DFT results

Task: estimate the DFT (LDA) result for CdHOF (Pmn2<sub>1</sub>).
Answer: volume 10.7 Å3/atom

Q: What does MACE-MPA-0 (machine-learned potential) give for Cs<sub>2</sub>ZnF<sub>5</sub> (P4/mmm) (-2% biaxial strain in the (001) plane)?
A: The volume is 24.1 Å3/atom.

Task: estimate the DFT-HSE06 result for silicon carbide (SiC) (Imm2).
Answer: volume 11.2 Å3/atom
Experiment gives SiC (R3m) a volume of 10.36 Å³/atom (diffraction).

Task: estimate the EAM (force field) result for CuAl5 (Pmmm).
Answer: volume 15.9 Å3/atom

Task: estimate the DFT-HSE06 result for AlYSn<sub>2</sub> (I4/mmm).
Answer: volume 23.5 Å3/atom

Q: What does BEEF-vdW give for SrIrZnCd (Cm)?
A: The volume is 25.4 Å3/atom.

Q: What does DFT-HSE06 give for YCuO<sub>3</sub> (R-3c)?
A: The volume is 10.6 Å3/atom.

Task: estimate the DFT-PBEsol result for HfTaIr<sub>2</sub> (Pm).
Answer: volume 16.8 Å3/atom

Task: estimate the DFT-r2SCAN result for MgZnSn<sub>2</sub>P<sub>3</sub>Sb (P1).
Answer: volume 25.8 Å3/atom

Task: estimate the DFT (LDA) result for Zr<sub>2</sub>V<sub>2</sub>CN<sub>3</sub> (Cmmm).
Answer: volume 10.3 Å3/atom

Q: What does TM give for MgLaPd2Ga (I-4m2)?
A: The volume is 20.1 Å3/atom.

Q: What does DFT-r2SCAN give for HfTiNi<sub>2</sub>Ge<sub>2</sub> (R3m)?
A: The volume is 15.6 Å3/atom.